## 1T-PtS2 (P-3m1), -1.5% biaxial strain in the (10-10) plane
r2SCAN+D3(BJ) results
volume: 18.1 Å³ per atom
observed: unstrained PtS2 (P-3m1): volume = 18.26 Å³/atom (diffraction)

## CuNb (P4/mmm, tetragonal)
PET-OMat-S (machine-learned potential) results
volume: 15.2 Å³ per atom